1. LiPbI3 (Pm-3m): DFT (PBEsol) mean electron mass 0.17 electron masses
2. Sc2Se2Te (I-4m2): MS2 calculated smallest direct gap 0.525 eV
3. Pd3CoSe2Te2 (P3m1): MACE-MPA-0 (machine-learned potential) lowest optical phonon at the zone centre (negative if imaginary) 13.55 cm⁻¹
4. BiCuSeO (P4/nmm), +1.6% uniaxial strain along [100], other dimensions held: DFT (PBE) (remark: doubtful) uniaxial stress, positive in tension 2.021 GPa
5. B2 FeRh: DFT (PBE) volume 13.6 Å³ per atom [measured: volume 13.41 Å³/atom (diffraction)]
6. TaWO4 (P-421m), +3% uniaxial strain along [100]: DFT (PBEsol) calculated band gap 0.00 eV
7. CuBiS3 (C2/m), at 6 GPa: DFT (PBEsol) volume 19.8 Å³ per atom
8. HfTiPt2S8 (C2/m): PET-MAD-S 1.6 (machine-learned potential) volume 20.7 Å³ per atom
9. wurtzite GaN (P6_3mc): DFT (PBE) lowest optical phonon at the zone centre (negative if imaginary) 137.6 cm⁻¹, mean electronic relative permittivity 5.984, long-wavelength refractive index (mean over directions) 2.446 [measured: electronic permittivity 5.35 (wurtzite, high-frequency), refractive index 2.33]
10. Pb6S5Se (C2/m): revPBE (remark: doubtful) mean electron mass 0.16 electron masses
11. HgSb3 (Pm-3m), on the lattice of HgBi3: PBE+SOC density of states within about 0.2 eV of the Fermi level 0.781 states/eV per atom
12. Pt3Ni3GeSi2 (I-4m2), -0.75% biaxial strain in the (001) plane: DFT (PBE) volume 14.7 Å³ per atom
13. In2AlSb3 (I-4m2): PBE+D3(BJ) lowest optical phonon at the zone centre (negative if imaginary) 37.33 cm⁻¹
14. Cd2Zn3SeTe4 (R3m), at 2 GPa: B3LYP calculated band gap 1.73 eV
15. Ba4Hf3VO12 (P4/mmm): PBE+U volume 14.3 Å³ per atom
16. CuGaSi2O6 (C2/c): HSE06 hybrid DFT calculated smallest direct gap 3.889 eV
17. B4NAsSb2 (R3m): MACE-MPA-0 (machine-learned potential) energy of formation 0.50 eV per atom
18. Ba2ZrTiO6 (Fm-3m), at 5 GPa: revPBE calculated band gap 2.48 eV [measured: Ba2ZrTiO6 (alloy, Pm-3m) at ambient pressure: band gap 3.3 eV (diffuse reflectance)]
19. Sr2N (R-3m), +1% uniaxial strain along [0001]: r2SCAN meta-GGA density of states within about 0.2 eV of the Fermi level 0.286 states/eV per atom, mean Fermi velocity 5.209 10⁵ m/s, energy relative to the unstrained cell 0.416 meV/atom, uniaxial stress, positive in tension 0.445 GPa
20. Mg2ZnO3 (P-3m1), -1% biaxial strain in the (11-20) plane: optB88-vdW volume 9.7 Å³ per atom
21. CoCd2 (Fddd): PET-OMat-S (machine-learned potential) lowest optical phonon at the zone centre (negative if imaginary) 41.32 cm⁻¹
22. Ga3Te2Se, free-standing 2D crystal: PBE0@PBE calculated smallest direct gap 2.712 eV
23. In2NSb (P3m1): DFT (PBE) (remark: doubtful) density of states within about 0.2 eV of the Fermi level 0.250 states/eV per atom, mean Fermi velocity 8.139 10⁵ m/s
24. Sc2InAlO6 (R3): DFT (PBE) (remark: without LO-TO splitting) top optical phonon 639 cm⁻¹